CoNb2O6 [Pbcn]; r2SCAN+rVV10, with HSE06's ε∞; static dielectric constant 23.7 [measured: static permittivity = 33 (298 K, component 33, at 5-500 kHz)]
double perovskite NbInSr₂O₆ [#14]; BLYP; static dielectric constant 31.6 [measured: NbInSr2O6 (phase not stated): static permittivity = 26 (ceramic, microwave frequency)]
Na3AlF6 [P21/c]; r2SCAN meta-GGA; static dielectric constant 6.1 [measured: static permittivity = 8.1 (cryolite)]
beryllonite (BeNaPO₄) [#14]; B3LYP; static dielectric constant 7.0
C [Fd-3m]; r2SCAN+D3; static dielectric constant 5.8 [measured: static permittivity = 5.7 (cubic)]
Li₂SO₄·H₂O [#4]; PBE+D3; static dielectric constant 5.7 [measured: static permittivity = 10.3 (298 K, component eps22)]
wurtzite BeO [P63mc]; r2SCAN meta-GGA; static dielectric constant 7.3 [measured: static permittivity = 7.16 (a mean over directions, by the two-terminal method)]
magnesite (MgCO₃); PBE0; static dielectric constant 6.7 [measured: static permittivity = 8.1 (291 K, at 0.2 MHz)]
chalcopyrite GaAgS₂; r2SCAN0; static dielectric constant 8.0 [measured: static permittivity = 8.37 (chalcopyrite)]
NiBaF₄ [#36]; r2SCAN, with HSE06's ε∞; static dielectric constant 10.1
green phase CuTm₂BaO₅; GGA-PBE; static dielectric constant 21.8 [measured: static permittivity = 12.8 (ceramic, at 9.77 GHz)]
rock salt BaS; PBE0; static dielectric constant 13.2 [measured: static permittivity = 11.3]
catangasite (TaGa₃Ca₃Si₂O₁₄); r2SCAN meta-GGA; static dielectric constant 23.7 [measured: static permittivity = 16.29 (in the basal plane, 295 K, free)]
rock-salt AgBr [Fm-3m]; B3LYP; static dielectric constant 22.4 [measured: static permittivity = 12.5 (298 K)]
rock salt NaF [#225]; r2SCAN+D3; static dielectric constant 4.5 [measured: static permittivity = 5.05]
orthorhombic perovskite FeTbO₃; r2SCAN+D3, with HSE06's ε∞; static dielectric constant 27.3 [measured: static permittivity = 22.6 (orthorhombic perovskite, single crystal, along b, 300 K, infrared reflectivity fit)]
3R-AlCuO₂; DFT-LDA; static dielectric constant 9.5 [measured: static permittivity = 9.3 (single crystal, in the basal plane, infrared reflectance and fringe fit)]
rock salt KCl; HSEsol; static dielectric constant 5.0 [measured: static permittivity = 4.68 (face-centered cubic, at 1 MHz)]
cubic BaSnO3 [Pm-3m]; HSEsol; static dielectric constant 18.4 [measured: static permittivity = 18 (298 K, at 2.5 MHz)]
B1 CaSe; B3LYP; static dielectric constant 12.0 [measured: static permittivity = 7.8]
kyawthuite (BiSbO4) [C2/c]; HSE06+D3; static dielectric constant 19.7 [measured: static permittivity = 20.1 (powder, dielectric measurement at 1 MHz)]
cubic FeS₂; GGA-PBEsol; static dielectric constant 28.0 [measured: static permittivity = 24.11]
VMgLiO₄ [#63]; revPBE+D3; static dielectric constant 9.1 [measured: static permittivity = 9.1 (microwave dielectric measurement)]
CdCl2-type CoCl₂; r2SCAN+U+rVV10, with HSE06's ε∞; static dielectric constant 5.5
ScPrO₃ [#62]; r2SCAN+D4; static dielectric constant 23.4 [measured: ScPrO3 (Pnma): static permittivity = 29 (film, along b, microwave microscopy)]
body-centered tetragonal NbO₂ [#88]; revPBE; static dielectric constant 36.0 [measured: static permittivity = 28 (low-temperature phase (distorted rutile), in the basal plane, 298 K, IR reflectance oscillator fit)]
Ba2GdNbO6 [I4/m]; revPBE; static dielectric constant 75.8 [measured: static permittivity = 40 (Hakki-Coleman resonator)]
cristobalite-like BPO₄; PBE+D3; static dielectric constant 5.0
CuBaB₂O₅ [#5]; HSE06+D3; static dielectric constant 7.5 [measured: static permittivity = 7.3 (ceramic, microwave frequency)]
manganocolumbite (Nb₂MnO₆); PBE+U; static dielectric constant 25.8 [measured: static permittivity = 20.9 (ceramic, at 6.8 GHz)]
chlorargyrite (AgCl); r2SCANh; static dielectric constant 10.9 [measured: static permittivity = 12.3 (rock salt (B1), at 1 MHz)]
ZnY₂BaO₅ [#62]; BLYP; static dielectric constant 25.8 [measured: static permittivity = 15.4 (ceramic, microwave frequency)]